Calculated properties

Within DFT-r2SCAN, AlBAs2 (R3m, No. 160) is found to have a lowest optical phonon at the zone centre (negative if imaginary) of 96.21 cm⁻¹. AlGa (R-3m, No. 166) (biaxial ε_∥ = -3%, (10-10) plane) was studied in DFT-PBEsol, where its volume equals 16.6 Å³/atom. Within DFT-PBE, titanium oxyfluoride (P4/mmm, No. 123) (at p = 3 GPa) is found to have a calculated band gap of 2.22 eV. Measurements on TiOF2 (cubic, Pm-3m) at ambient pressure find a band gap of 2.97 eV (powder, UV-Vis diffuse reflectance). indium bismuthide (F-43m, No. 216) was studied in DFT (LDA) (remark: doubtful), where its density of states within about 0.2 eV of the Fermi level equals 0.083 states/eV per atom. Within PET-OMAD-S (machine-learned potential), SnGe2N4 (Imma, No. 74) (biaxial ε_∥ = -1%, (001) plane) is found to have a volume of 10.9 Å³/atom. Within RPBE, SrMgCuP2 (P3m1) is found to have a formation energy of -0.63 eV/atom. Within DFT-r2SCAN, Rb2AgInCl6 double perovskite (Fm-3m) (-1.5% biaxial strain in the (001) plane) is found to have a volume of 27.7 Å³/atom. Within LAK, Ta2Cr3NbC6 (Pmmm) is found to have a density of states within about 0.4 eV of the Fermi level of 0.230 states/eV per atom, a spin polarisation near the Fermi level of 28.70 % and a largest spin moment on one atom of 2.589 μB.